amorphous Al2O3/amorphous InGa3Zn2O8 heterostructure, Zn atom (bonded to 3 O at 1.92 to 2.00 Å; 6.2 Å into the amorphous InGa3Zn2O8 from the interface) in a stack by PBEsol ΔSCF on HSE06 geometries (remark: atoms' shifts narrowly missed their lab check; one small model of the interface) => core-level shift (CLS) of Zn 2p from its mean binding energy at interior sites of the amorphous InGa3Zn2O8 0.65 eV, Zn 2p binding energy shift without final-state screening, measured from the average line inside the amorphous InGa3Zn2O8 0.63 eV, final-state term of ΔEB(Zn 2p) relative to the mean line inside the a-InGa3Zn2O8 0.02 eV
Heusler LiAg2In (Fm-3m) by r²SCAN => unit-cell edge length a 6.572 Å [experimental value: a = 6.57 Å (diffraction)]
wurtzite ZnO with 50% Mg on the cation sublattice, (0001) film at -2% biaxial strain, one quasi-random Zn24Mg24O48 cell, lowest unconstrained path found for polarization reversal in 48 formula units by r2SCAN+rVV10 (remark: not checked against measurements) => energy barrier for polarization reversal 65.5 meV per formula unit
gas-phase dissociation Ir(CO)(CNMe)⁺ → Ir(CO)⁺ + CNMe, CNMe: methyl isocyanide by ωB97M-V//ωB97X-D3(BJ) (remark: not checked against measurements; a ground state's spin is unsure; the ion may have a lower form) => ΔE_diss(0 K) 3.17 eV
near-interfacial V_O defect with one H atom added, a-SiO2 on a-InGaZnO4, model #2, 0.4 Å into the amorphous SiO2 from interface 1 by TASK (remark: one site in one model; one charge is only metastable; includes a wider rearrangement of the stack; the same calculation in HSE06 missed its lab check) => Fermi level above the amorphous InGaZnO4 VBM at which charge states +1 and 0 have equal formation energy 3.62 eV, Fermi level above the amorphous InGaZnO4 VBM at which charge states +1 and -1 have equal formation energy 2.61 eV
alpha-Al2O3 (R-3c), Gd on Al's site, neutral, 1e20 defects/cm³ by PBEsol (partly with r2SCAN force constants) + T-matrix and Boltzmann transport (remark: the same calculation in r2SCAN missed its lab check) => mean rate of pure mass-difference scattering of phonons by defects at 2 THz 3.1 ns⁻¹, mean rate of pure mass-difference scattering of phonons by defects at 3 THz 41 ns⁻¹, mean rate of pure mass-difference scattering of phonons by defects at 4 THz 440 ns⁻¹, mean rate of pure mass-difference scattering of phonons by defects at 6 THz 88 ns⁻¹, mean rate of pure mass-difference scattering of phonons by defects at 8 THz 68 ns⁻¹, mean rate of pure mass-difference scattering of phonons by defects at 12 THz 39 ns⁻¹
amorphous SiO2 with 4.1 OH per nm², MoO2Cl2 adsorbed on a full inhibitor layer of (diethylamino)trimethylsilane (bound by SiMe3(NEt2) + H* → SiC3H9* + C4H11N; 2.8 per nm²), 1.45 nm² cell by r2SCAN+rVV10 (remark: not checked against measurements; one patch of a glass that a learned potential made; the slab has a lower form) => molecular adsorption energy (negative if bound) -0.47 eV
acid dissociation [Mo(OH)3(H2O)3]⁺ ⇌ [Mo(OH)4(H2O)2] + H⁺ in water by ωB97M-V/C-PCM//B3LYP-D4 with no outer waters and a literature proton hydration energy (remark: the same calculation in ωB97M-V/SMD missed its lab check) => acidity constant pK_a at 25 °C -0.7
thermal ALD of rhodium on Rh(111) with Rh(CH2CHCH2)(CO)2 as the precursor, followed by O2 and then CH3OH, doses: 10 Pa for 2 s then 100 Pa for 10 s then 100 Pa for 10 s, with 5 s purges by a mean-field microkinetic model on r2SCAN+rVV10//rev-vdW-DF2 (worse than guessing on published processes) (remark: this model missed its lab check; the model has no sink for the precursor's carbon, so any that stays limits growth; no sign that the precursor is stable; the slab's lower magnetic state isn't used) => T_max of the ALD window (temperature scan from 50 to 400 °C) 250 °C
β-Si3N4 (P6_3/m), Ag interstitial defect (Ag_{i}), net spin 1 μB at charge 0 and 0 μB at charge -1 by r²SCAN (remark: such barriers missed their lab check, and real ones can be far lower) => classical thermal barrier for electron capture from the 1D configuration-coordinate model, starting charge state 0 0.02 eV, Marcus activation energy for electron capture by the defect in charge state 0 0.01 eV
cubic W (Pm-3n), vacancy-mediated migration of Al, on W's site, paired with a vacancy of W by RPBE on r2SCAN geometries (remark: not checked against measurements) => Em along [010] 2.68 eV, upper limit on the migration energy for diffusion in all three dimensions 2.68 eV, highest transition-state energy among the impurity hops, referenced to the ground-state impurity–vacancy complex 2.17 eV, solute–vacancy binding energy (positive = attractive) 0.09 eV
O vacancy with one H inside, in amorphous GaZnO (cation ratio Ga:Zn = 1:5), charge 0, with H bonded to Zn at 1.65 Å, Zn at 1.73 Å, and 2.56 Å from the nearest O by r²SCAN (remark: a learned potential made the glass) => H Bader charge -0.39 e
vacuum-separated ZrO2 (-111) slab containing 6 cation layers and constructed from the monoclinic structure (space group P21/c), with 2 H2O taken up on each face per 44 Å² cell by r2SCAN on r2SCAN+rVV10 geometries (remark: not checked against measurements; sensitive to the arrangement of H) => size of the vacuum-level shift from one face to the other 0.00 eV
(CH3)3SiCl adsorbed on bare Co(0001), coverage 1.19 per nm², intact by r2SCAN+rVV10 (remark: at best metastable, as a reacted form is lower in r2SCAN+rVV10) => shortest bond length between an Cl atom of the adsorbate and an Co atom of the surface 2.54 Å, largest change in Si-Cl bond length on adsorption 0.050 Å
gas-phase reaction HCOOH → COOH + H by rev-vdW-DF2//PBE0-D3(BJ) (remark: not checked against measurements) => 298 K enthalpy of reaction 402.5 kJ/mol
reaction Ru(acac)2* → Ru(acac)* + acac* on Al-terminated RuAl(100), acac: acetylacetonate by rev-vdW-DF2 (remark: this method missed its lab check) => barrier height from the adsorbed reactant to the transition state 0.88 eV
cubic Cu (Fm-3m), (11 -1 1) face, unreconstructed, vicinal to (100) by LDA on rescaled PBEsol geometries (remark: not checked against measurements) => γ_surf 2.03 J/m²
amorphous HfO2 (6.7 F nm⁻²), reaction Hf* + 4 F* + 2 Hhfac(g) → Hf vacancy + HfF2(hfac)2(g) + 2 HF(g) at a top Hf atom (originally bonded to 5 F and 1 O), 1.19 nm² cell by ωB97M-V//r2SCAN+rVV10 (remark: r2SCAN+rVV10 missed its lab check on which materials etch; one patch of a glass that a learned potential made; the surface is metastable, as it has a lower form) => overall reaction energy per atom removed 3.85 eV
bulk InP (F-43m) in which 3.12% of the phosphorus sites are occupied by sulfur (impurity density 6.1×10²⁰ cm⁻³), periodic array of neutral dopants, at the undoped r2SCAN+rVV10 lattice, no spin-orbit coupling by LAK on r2SCAN geometries (remark: not checked against measurements) => shift of the valence band maximum on doping, referenced to the host atomic cores -0.063 eV, spectral weight PKm(k) of the valence band edge state 98 %, projection of the VBM state onto S 1.1 %, EC(doped) − EC(undoped) with the host cores aligned -0.127 eV, unfolded weight at the conduction band edge Ec 94 %, S contribution to the conduction band minimum 2.5 %
amorphous InGaZnO4, O atom (neighbours Ga at 1.90 Å (which has 5 O), Ga at 1.91 Å (5 O), In at 2.16 Å (6 O), In at 2.26 Å (6 O)), defect-free, quenched sample 8, 1 eV broadening, energy scale calibrated to ZnO's measured peak by r2SCAN with a full core hole (remark: not checked against measurements; a learned potential made the glass) => cross section at the 1st of 2 maxima in the O K-edge NEXAFS spectrum 1.12 Mb, O K-edge absorption cross section at the 2nd of 2 peaks 1.01 Mb
HfZrO4 (Pc), Si on Hf's site, polar orthorhombic phase, Hf and Zr in alternate (001) planes, charge -1, spin 1/2, about C1 symmetry, nucleus: O with 1 Si at 1.69 Å and 2 Zr at 2.09 to 2.27 Å, 1.69 Å from the atom with the most spin by HSE => p-orbital spin population in the atom's PAW sphere 0.028 electrons
diamond cubic Si (Fd-3m), C–Sb defect pair (C_{Si}–Sb_{Si}), charge 0, spin 1/2, about C3v symmetry, nucleus: Si with 1 C at 1.94 Å and 3 Si at 2.36 to 2.41 Å, 1.94 Å from the atom with the most spin, mean of 3 alike by HSE (remark: the isotropic part lacks core polarization) => ²⁹Si HFC Axx (principal value of smallest magnitude) 10.1 MHz, intermediate-magnitude principal value of the ²⁹Si hyperfine tensor 11.7 MHz, largest-magnitude principal component of A(²⁹Si) 12.0 MHz
aqueous [RhCl2(H2O)4]⁺, octahedral, singlet by B3LYP-D4/C-PCM with no outer waters => d(Rh–Cl) 2.315 Å, shortest Rh–OH2 bond length 2.054 Å, longest Rh–water bond distance 2.115 Å
amorphous In-Ga oxide (In:Ga = 1:5), O atom (bonded to 2 In and 2 Ga; 2.99 Å from the defect) at an O vacancy holding one H (charge -1; as H on metal; the missing O was bonded to 1 In and 3 Ga; nearest metals Ga at 1.5 Å, Ga at 2.1 Å, Ga at 2.1 Å, In at 2.3 Å and In at 3.5 Å) by LAK on r2SCAN geometries (remark: such values missed their lab check; a learned potential made the glass; metals trap two of the electrons, and in HSE06 such forms are almost never as stable as charge +1) => ¹⁷O C_Q 3.74 MHz